DFT results

crystal  symmetry  expt.  functional  result
α-ZrSi  Pnma  volume = 17.41 Å³/atom (diffraction)  optB86b-vdW  volume 17.6 Å³/atom
cubic rubidium borohydride  F-43m, cubic  -  revTPSS  volume 14.1 Å³/atom
cadmium stannate (Cd2SnO4)  Pbam, orthorhombic  -  r²SCANh  calculated band gap 1.97 eV
Li2SO4·H2O  P2_1, monoclinic  -  HSE  calculated least direct gap 7.57 eV